- BN in F-43m: TPSS computed smallest valence-to-conduction band gap at the same k-point 9.210 eV; vs measured: BN (hexagonal (layered), P63/mmc): smallest direct gap 6.42 eV (film, 300 K, photocurrent excitation spectroscopy)
- rhombohedral RbO$_3$Br in #160, -0.5% equibiaxial strain in (0001): BLYP (remark: doubtful: it relaxed to a cell whose proportions differ from the given one's by over 8%) elastic strain energy 0.107 meV/atom, mean in-plane stress (negative in compression) -0.174 GPa
- zinc-blende ZnS in #216, -2% equibiaxial strain in (001): GGA-PBE elastic strain energy 5.046 meV/atom, mean in-plane stress (negative in compression) -1.873 GPa
- half-Heusler TiCoAs in F-43m: WC (remark: doubtful) reciprocal of the direction-averaged inverse hole effective mass 1.339 mₑ
- CdCl2-type CdBr$_2$: r²SCAN+D3(BJ) electron effective mass 0.29 mₑ
- Ta2TiC3 in P-3m1: r²SCAN average volume per atom 10.8 Å3/atom
- AgCuTi2 in P3m1: SevenNet-0 (machine-learned potential) ΔH$_f$ -0.02 eV per atom
- rhombohedral ordered In$_{0.5}$Al$_{0.5}$N in #166: PBEsol on HSE06 bands with spin–orbit coupling directionally averaged electron mobility at 300 K 1083 cm2/V·s, basal-plane electron mobility at 300 K 1026 cm2/V·s, c-axis electron mobility μ$_n$ (300 K) 1195 cm2/V·s, μ$_h$ (300 K, directional average) 73.24 cm2/V·s, hole mobility within the (001) plane at 300 K 51.97 cm2/V·s, hole mobility along the c axis at 300 K 115.8 cm2/V·s
- cubic perovskite ZnRbF$_3$ in #221, with the lattice vectors of KZnF$_3$: GGA-PBEsol (remark: doubtful) reciprocal of the direction-averaged inverse hole effective mass 1.074 mₑ
- SnSi3 in P-4m2: GGA-PBEsol average volume per atom 23.2 Å3/atom
- Cu, external pressure of 4.5 GPa: TPSS density of states within about 0.2 eV of the Fermi energy 0.289 states/eV per atom, ⟨v$_F$⟩ 11.15 10⁵ m/s
- cubic InCl in #225: GGA-PBEsol average volume per atom 30.7 Å3/atom; vs measured: InCl (P213): volume 29.56 Å³/atom (diffraction)